First-principles data

* InGaAl2N4 in Pm, +1.5% uniaxial strain along [100]: DFT (PBEsol) (remark: without LO-TO splitting) ω_max(Γ) 708 cm-1
* SiTi in No. 119: PW91 electronic density of states near the Fermi level (within about 0.2 eV) 0.403 states/eV per atom
* antiperovskite CdCNi3 in No. 221: DFT (PBE) (remark: without LO-TO splitting) ω_max(Γ) 507 cm-1
* TiSn3S8 in No. 166, -1% [1-100] uniaxial strain: HSE06 hybrid DFT calculated lowest direct band-gap energy E_dir 1.436 eV
* FeCo2Pt in No. 25, +0.8% [010] uniaxial strain: DFT (PBEsol) cell parameter a 2.619 Å, b 4.171 Å, lattice constant c 4.386 Å, crystal density 12.78 g cm⁻³, average distance from each atom to its closest neighbor 2.508 Å, d_min(Fe–first shell) 2.472 Å
* B1 ZrN: DFT (PBE) atomic volume 12 Å³ per atom; vs measured: volume 11.99 Å³/atom (diffraction)
* Al2SiGeO7 in No. 8: r2SCAN meta-GGA crystal density 3.862 g cm⁻³, average distance from each atom to its closest neighbor 1.699 Å, cell parameter a 6.333 Å, b 7.813 Å, lattice constant c 4.924 Å, lattice parameter β (conventional cell) 109.7 deg
* CdHgCa2S4 in No. 156: DFT (PBE) bulk elastic modulus 43 GPa
* Ru3PtNi3Ge4 in No. 156, -0.75% isotropic strain within the (0001) plane: RPBE calculated VBM–CBM gap 0.0 eV
* PtMoS4 in No. 10: DFT (PBE) calculated VBM–CBM gap 0.0 eV
* RuVO4 in No. 65: SevenNet-l3i5 (machine-learned potential) Hill shear modulus 58.80 GPa, Young's modulus (Voigt–Reuss–Hill average) 159.4 GPa
* Mg2BePAs in No. 156: PBEsol+D3 (remark: doubtful: it includes the strain energy of another functional's geometry) formation energy -0.5 eV/atom
* Al3PAs2 in No. 156: GW (G₀W₀@PBE) calculated lowest direct band-gap energy E_dir 2.859 eV
* HgZn3S4 in No. 156, +1.5% isotropic strain within the (0001) plane: HSE06@PBE calculated VBM–CBM gap 1.8 eV
* RuRhCo2 in No. 156: DFT (PBE) net spin moment 0.8 Bohr magnetons per atom
* In3Ga2AlP6 in No. 8: DFT (PBEsol) formation energy -0.3 eV/atom
* Cd2SeTe in No. 160: DFT (PBEsol) crystal density 5.747 g cm⁻³, average distance from each atom to its closest neighbor 2.681 Å, cell parameter a 4.451 Å, mean distance d_avg of the 4 nearest atoms from the Cd site 2.727 Å
* SrCd2As2 in P-3m1, +3% uniaxial strain along [1-100]: optB88-vdW E_strained − E_unstrained 5.582 meV/atom, uniaxial tensile stress (negative in compression) 2.232 GPa
* AgCu2Al in No. 156, at the lattice parameters of AgCu2Sn: DFT (PBE) average distance from each atom to its closest neighbor 2.654 Å, mean distance d_avg of the 14 nearest atoms from the Al site 2.972 Å
* HfVS4, two-dimensional crystal: DFT (PBE) electronic density of states near the Fermi level (within about 0.2 eV) 0.463 states/eV per atom, spin polarization P close to the Fermi level 94.17 %, highest spin moment of any atom 1.059 μ_B
* Li2PdP2O7 in Imma: DFT (PBE) cell parameter a 6.507 Å, b 13.16 Å, lattice constant c 7.309 Å, crystal density 3.122 g cm⁻³, average distance from each atom to its closest neighbor 1.656 Å, d_min(Li–first shell) 1.969 Å; vs measured: a = 7.495, b = 12.586, c = 5.812 Å (diffraction, on the paper's own axes)
* Cd2Bi in No. 191, at the lattice parameters of In2Bi: RPBE+SOC mean Fermi velocity ⟨vF⟩ 6.488 10⁵ m/s
* CoNi3Ge4 in No. 6: DFT (PBE) electronic density of states near the Fermi level (within about 0.2 eV) 0.365 states/eV per atom
* Cu2SSe in No. 156, +2% isotropic strain within the (0001) plane: DFT (PBE) calculated VBM–CBM gap 0.0 eV